With r2SCAN-L, we obtain for HfGe (Fm-3m, #225) a theoretical Eg of 0.00 eV. Experiment gives HfGe (Pnma) a band gap of 0 eV (metallic, no gap). Calculations on a 2D slab of TiGeTe6 (C2/m, #12) (layer count 2) with HSE06+D3(BJ) yield a theoretical Eg of 0.73 eV. With GW (G0W0 from PBEsol), we obtain for Cu2SiO3 (Cmc21) a theoretical Eg of 2.76 eV. Calculations on Sc4ZrN4 (101) (I4/m, #87) (thickness t = 11.4 Å) with HISS yield a theoretical Eg of 0.00 eV. Calculations on BaPdZnSb2 (P4/nmm, #129) with HSE03+SOC yield a theoretical Eg of 0.00 eV. Calculations on Sc6Rh5Ge (001) (Immm, #71) (thickness t = 13.7 Å) with HSE06 yield a theoretical Eg of 0.00 eV. Calculations on Ag3PS4 (Pmn21) with HSE06 yield a theoretical Eg of 2.28 eV. When it is measured, the band gap is 2.43 eV (powder, diffuse reflectance). With evGW@r2SCAN, we obtain for Be2Si2NAs3 (C2, #5) a theoretical Eg of 1.54 eV. Calculations on Al5NAs4 (010) (Cm, #8) (thickness t = 5.8 Å) with HISS yield a theoretical Eg of 1.38 eV. Calculations on BaYCo4P4 (101) (P4/mmm, #123) (thickness t = 10.6 Å) with HSE06 yield a theoretical Eg of 0.00 eV. Calculations on ordered InSe0.5S0.5 (110) (Pmn21, #31) (thickness t = 3.8 Å) with HSE06 yield a theoretical Eg of 1.63 eV. Calculations on Bi3S4 (R-3m, #166) with HSE06+D3(BJ) yield a theoretical Eg of 0.00 eV. Calculations on KLi2LuSb2 (P-3m1, #164) with rMS-RPBEl yield a theoretical Eg of 0.74 eV. Calculations on Ta2NiGe (P21/m) with HSE06 yield a theoretical Eg of 0.00 eV. With LDA, we obtain for ordered In0.5Ga0.5AlO3 (C2/c, #15) a theoretical Eg of 1.84 eV. With HSEsol, we obtain for ErTiSi (P4/nmm, #129) a theoretical Eg of 0.00 eV.